Simulation summary

When AgInSe2 (tetragonal chalcopyrite, I-42d) is measured, the longitudinal speed of sound is 3.296 km/s (ceramic, ultrasonic resonance interference) and the transverse speed of sound is 1.515 km/s (ceramic, ultrasonic resonance interference). Calculations on AgInSe₂ (AISe) in P2₁, #4 with MACE-MPA-0 (machine-learned potential) yield an arithmetic mean of the Voigt and Reuss shear moduli of 10.10 GPa, a Hill-averaged Young's modulus of 27.73 GPa, a highest phonon frequency at q = 0 for the cell used in the calculation of 210.8 cm-1, a Hill-averaged Poisson ratio of 0.372, a polycrystalline longitudinal elastic wave velocity v_l of 3.034 km s⁻¹ and a v_t (polycrystal) of 1.368 km s⁻¹.
Calculations on the (100) surface of HfPd2Cu in Pmmn (6.8 Å film) with HSE (remark: doubtful) yield an E_vac − E_F of 4.19 eV.
Calculations on the (001) surface of CaLa2Zn in Immm (6.1 Å film) with r²SCAN yield an E_vac − E_F of 2.68 eV.
Calculations on AsHf₂P in R3m, #160 with HSE yield an electronic DOS in a window of about ±0.2 eV centered on the Fermi energy of 0.082 states/eV per atom.
Calculations on AgO₈P₃ in C2/m, #12 with r²SCAN+D3(BJ)-ATM (remark: doubtful: it relaxed to a cell whose proportions differ from the given one's by over 8%) yield a directional harmonic mean hole mass ⟨1/m_h*⟩⁻¹ of 7.173 m_0.
Calculations on CdHgMgS₄Zn in Cm, #8 with GGA-PBEsol yield a calculated density of 4.823 g/cm3, a mean NN distance of 2.403 Å, a length of lattice vector a of 13.29 Å, a lattice constant b of 4.009 Å, a unit-cell parameter c of 6.964 Å and a conventional unit cell angle β of 99.90 deg.
With GGA-PBEsol, we obtain for the (010) surface of As₂Ga₃P in Cc, #9 (t_film = 5.9 Å) (remark: doubtful: the gap is so narrow that the bands may be crossed or inverted) a theoretical smallest direct gap of 0.449 eV.
With HSE, we obtain for P-site Si (SiP) in a sheet of PSe₄Y (on 1 of 6 sublattice sites) a theoretical maximum bandgap in the neighbourhood of the Fermi energy of 2.353 eV and a theoretical E_gap (HOMO-LUMO) of 0.000 eV.
Calculations on the (110) surface of Ru₂TaTi₃ in P4/mmm, #123 (t_film = 4.3 Å) with r²SCAN yield a mean NN distance of 2.512 Å, a film thickness (nucleus to nucleus) of 2.171 Å and a minimum atomic pair distance r_min of 2.451 Å.
Calculations on Co substituting for Ir in TaIrGe in F-43m (1 in 8) with r²SCAN yield a length of lattice vector a of 5.948 Å, an average bond length at the dopant site (8 nearest neighbors) of 2.501 Å and a volumetric strain based on volume per atom of -1.797 %.
With r²SCAN+D3(BJ), we obtain for the (001) surface of ZrNbO4 in C2/m (6.4 Å film) (remark: doubtful: a missing or small moment may come from starting with too little spin, or none) an E_vac − E_F of 2.05 eV.
With r²SCAN, we obtain for Au-site Pb (PbAu) in L10 AuCu (on 1 of 16 sublattice sites) (remark: doubtful: two programs disagree under PBEsol) a ΔE_sub of 0.99 eV.